Simulation summary

- AlBAs2 (P-4m2, no. 115): LDA computed energy band gap 0.59 eV
- zincblende AlAs (F-43m, no. 216), biaxially strained by -2.4% in the (110) plane: HSE06@PBE computed energy band gap 1.71 eV; vs lab value: unstrained AlAs (zinc blende, F-43m): band gap 2.2 eV (300 K)
- zincblende AlSb, under an applied pressure of 1 GPa: GW (G0W0@PBE) computed energy band gap 1.68 eV; vs lab value: AlSb (zincblende, F-43m) at ambient pressure: band gap 1.58 eV (300 K)
- vacancy-ordered double perovskite Cs2TeI6, under an applied pressure of 1 GPa: PBEsol computed energy band gap 0.98 eV; vs lab value: Cs2TeI6 (Fm-3m) at ambient pressure: optical gap 1.52 eV (optical)
- In2Na2Se3S (Cm, no. 8): HSE06@PBE computed energy band gap 1.91 eV; vs lab value: NaInS0.5Se1.5 (alloy, R-3m): band gap 2.48 eV (optical reflectance)
- CaCN2 (R-3m, no. 166), under an applied pressure of 4 GPa: HSE06@PBE computed energy band gap 5.01 eV
- rocksalt LaS, under an applied pressure of 2 GPa: PBE+D3 computed energy band gap 0.00 eV; vs lab value: LaS (Fm-3m) at ambient pressure: band gap 0 eV (a metal, no gap)
- epsilon-Ti2N (P4_2/mnm, no. 136), +3.6% equibiaxial strain in (001), other strain components zero: AM05 computed energy band gap 0.00 eV